Na2BiInSe4 in #10, Bi_Na^{×} (site 1 of 2), 32-site supercell, all Δμ = 0 relative to the elemental phases / r2SCAN+D3(BJ) / defect formation energy: 2.92 eV
MoRu2 in C2/m, (110) surface, 10.5 Å film / r2SCAN / mean density of states in a window of roughly ±0.2 eV centred on EF: 0.938 states/eV per atom
Ba5InSi2 in #140, V_In^{×}, 32-site supercell, all Δμ = 0 relative to the elemental phases / HSE06 (remark: doubtful: it includes the strain energy of another functional's geometry) / defect formation energy: 0.97 eV
Hf3RhCo2Al3, (10-10) surface slab, thickness t ≈ 12 Å (ordered-cell indices), Nb substitution at the outermost Hf sites / PBEsol / mean density of states in a window of roughly ±0.2 eV centred on EF: 0.848 states/eV per atom
Mg2Cd5S5Se2 in #8 / MACE-MPA-0 (machine-learned potential) / arithmetic mean of the Voigt and Reuss shear moduli: 15.01 GPa / Young's modulus (Voigt–Reuss–Hill average): 40.80 GPa / ν_VRH: 0.359
K3Ag3Sb2 in R-3m, neutral Ag vacancy, 32-atom cell, from the pure elements / r2SCAN / defect formation energy: 1.04 eV
La5Cu4Zn in P4/mmm / vdW-DF / mean density of states in a window of roughly ±0.2 eV centred on EF: 1.052 states/eV per atom
VRh3 in P63/mmc / r2SCAN+rVV10 / volume: 13.3 Å^3/atom; vs observed: VRh3 (Pm-3m): volume = 13.55 Å³/atom (diffraction)
Ca2Rh4NiB4 in #69 / HSE06 (remark: doubtful: the average over energy may be far from the value at the Fermi level itself, and can even change the other way) / mean density of states in a window of roughly ±0.4 eV centred on EF: 0.108 states/eV per atom
Zr2Mo2C3 in R3m, neutral Mo vacancy (3-fold site), 28-atom cell / r2SCAN / average displacement of first-nearest-neighbor atoms away from the defect site: 0.021 Å / largest host-atom relaxation distance: 0.145 Å
Cs2SnCl4Br2 in #139 / PBEsol / electron effective mass: 0.47 m_e
post-perovskite calcium iridate, Se_O (4-fold site), 1-in-18 replacement / LDA (remark: doubtful: it includes the strain energy of another functional's geometry) / substitution energy E_sub: 5.95 eV
In2Ga2P3As in #6 / HSE06 / theoretical maximum gap around the Fermi energy: 1.257 eV / theoretical gap between the highest occupied and lowest unoccupied levels: 1.257 eV
pyrite-type SiN2, (110) face, d_slab = 4.7 Å / BEEF-vdW / CBM depth below vacuum: 5.28 eV
NaMgIrH6 in F-43m, neutral H vacancy, 36-atom cell / mTASK / theoretical gap between the highest occupied and lowest unoccupied levels: 2.146 eV
Sr2Rh3PdGe4 in P-4m2, neutral H interstitial, 30-atom cell / v2-sregTM / mean density of states in a window of roughly ±0.4 eV centred on EF: 0.588 states/eV per atom